{"compound": "CaSr2Te3", "space_group": "P-3m1, #164", "method": "PBEsol", "volume per atom [Å³ per atom]": 34.5}
{"compound": "AuSrBaP", "space_group": "F-43m, #216", "method": "rSCAN", "volume per atom [Å³ per atom]": 28.8}
{"compound": "CaZr2TeO8", "space_group": "Cmmm", "system": "+1.5% biaxial strain in the (001) plane", "method": "HSE06", "volume per atom [Å³ per atom]": 13.0}
{"compound": "zircon-type ScVO4", "space_group": "I41/amd", "method": "r²SCAN", "volume per atom [Å³ per atom]": 11.8, "experiment": "volume 11.72 Å³/atom (diffraction)"}
{"compound": "TaTe4", "space_group": "P4/mcc, #124", "system": "-0.8% uniaxial strain along [001]", "method": "optB88-vdW", "volume per atom [Å³ per atom]": 30.9, "experiment": "unstrained TaTe4 (P4cc): volume 28.89 Å³/atom (diffraction)"}
{"compound": "W4Ta", "space_group": "R-3m, #166", "system": "-1% biaxial strain in the (11-20) plane", "method": "HSE06", "volume per atom [Å³ per atom]": 16.0}
{"compound": "MoW3O12", "space_group": "P1", "method": "HISS", "volume per atom [Å³ per atom]": 13.5}
{"compound": "Ga4P3Sb", "space_group": "Amm2", "method": "r²SCAN", "volume per atom [Å³ per atom]": 22.3}
{"compound": "Hg5S2Se3", "space_group": "R3m, #160", "method": "PBEsol0+SOC", "volume per atom [Å³ per atom]": 26.6}
{"compound": "SnGeS2Se2", "space_group": "C2/m, #12", "method": "r2SCAN+D3(BJ)", "volume per atom [Å³ per atom]": 23.0}
{"compound": "SnAlO3", "space_group": "P-31m, #162", "method": "MACE-MPA-0 (machine-learned potential)", "volume per atom [Å³ per atom]": 14.2}
{"compound": "LuPtGe3", "space_group": "I4mm", "method": "r²SCAN", "volume per atom [Å³ per atom]": 19.1}